Simulation summary

At the DFT (r2SCAN) level, BaPdAgGa (space group R3m) shows a compression modulus of 53 GPa.
At the HSE06+D3 level, C10H10O2S2 (space group #15) (-0.75% biaxial strain parallel to (010)) shows a calculated bandgap energy of 4.70 eV.
According to DFT (r2SCAN), ZnAl4Sb4S (space group #160) (using the ZnAl4As4S cell parameters) has a calculated direct band gap of 0.412 eV.
At the PET-OMAD-S (machine-learned potential) level, ScNi2 (space group #227) (+2% uniaxial deformation along [001]) shows a volume per atom of 13.3 A^3/atom. In experiments on unstrained ScNi2 (Fd-3m), the volume is 13.72 Å³/atom (diffraction).
At the DFT-PBEsol level, Nb2MoCu (space group #123) shows a Debye temperature from elastic wave velocities of 372.8 K.
According to mBEEF, MnRu2PtNi4 (space group #123) (remark: doubtful) has a calculated bandgap energy of 0.00 eV.
At the DFT (r2SCAN) level, Fe4RhPd3 (space group #123) shows a volume per atom of 13.7 A^3/atom.
At the DFT (r2SCAN) level, PbMoF6 (space group #149) shows a net magnetization of 0.25 Bohr magnetons per atom.
At the DFT (r2SCAN) level, Ru3Co5 (space group Cmmm) shows a volume per atom of 12.2 A^3/atom.
At the DFT (r2SCAN) level, PdAu2Sn4 (space group #166) (using the PdCu2Sn4 cell parameters) shows a mean nearest-neighbour distance of 2.666 Å and an average Au-site bond length (8 nearest neighbors) of 2.757 Å.
At the DFT (r2SCAN) level, PdNi6Ge4 (space group #156) shows a formation energy from the elements of -0.19 eV per atom.
At the DFT (LDA) level, Cd3MgS2Se2 (space group Cmmm) shows a volume per atom of 20.1 A^3/atom.
At the HSEsol level, AcCd2BiO6 (space group #146) ((0001)-plane biaxial strain: -3.6%, cell clamped out of plane) shows a calculated direct band gap of 2.516 eV.
According to OFR2, Zr3W2 (space group #139) (+0.8% uniaxial deformation along [001]) has a density of electronic states g(E) within roughly 0.2 eV on either side of the Fermi level of 1.480 states/eV per atom, an energy difference ΔE with respect to the unstrained lattice of 0.200 meV atom⁻¹ and a σ_uniaxial (tensile > 0) of 0.719 GPa.
According to r²SCAN+D3(BJ), chlorine pentafluoride (ClF5) (space group #36) (remark: doubtful: two programs disagree under rev-vdW-DF2) has a reciprocal of the direction-averaged inverse hole effective mass of 2.692 m_0.
At the DFT (LDA) level, ordered Mg0.5Cd0.5TlF3 (space group #123) (6 GPa) shows a calculated bandgap energy of 3.25 eV.
At the DFT-PBEsol level, TiNbCo2Si4 (space group #115) (remark: without LO-TO splitting) shows a highest optical phonon frequency at Γ of 453 cm^-1.
At the HSE06+D3 level, C4H7BrClNS2 (space group #9) (2 GPa) shows a unit cell dimension a of 14.35 Å, a lattice parameter b of 5.508 Å, a lattice parameter c of 11.60 Å, a density ρ of 2.191 g/cm³, a mean nearest-neighbour distance of 1.353 Å and a smallest first-neighbour distance of hydrogen of 1.083 Å.
At the hybrid DFT (HSE06) level, ordered PbCd0.5Zn0.5OS (space group #156) shows a calculated bandgap energy of 2.87 eV.
At the DFT-PBEsol level, Mn5Fe2Pt3 (space group #123) shows a density ρ of 12.63 g/cm³, a mean nearest-neighbour distance of 2.515 Å, a unit cell dimension a of 2.825 Å, a lattice parameter c of 16.01 Å and an average Pt-site bond length (14 nearest neighbors) of 2.794 Å.
At the DFT-PBEsol level, YAg5 (space group #12) (using the ScAg5 cell parameters) shows a calculated bandgap energy of 0.00 eV.
At the DFT-PBEsol level, diiron silicide (Fe2Si) (space group #164) shows a density of electronic states g(E) within roughly 0.2 eV on either side of the Fermi level of 0.584 states/eV per atom, a degree of spin polarisation around EF of 52.54 % and a maximum atom-resolved spin moment of 2.520 μ_B.
According to rVV10, C12H12Cl12 (space group #2) (remark: doubtful) has an average electron effective mass of 1.75 m_0.
According to r²SCAN+D3(BJ), C10H16N2O2 (space group #2) (1 GPa) has a volume per atom of 7.5 A^3/atom. As measured, C10H16N2O2 (P-1) at ambient pressure has a volume of 8.25 Å³/atom (150 K, diffraction).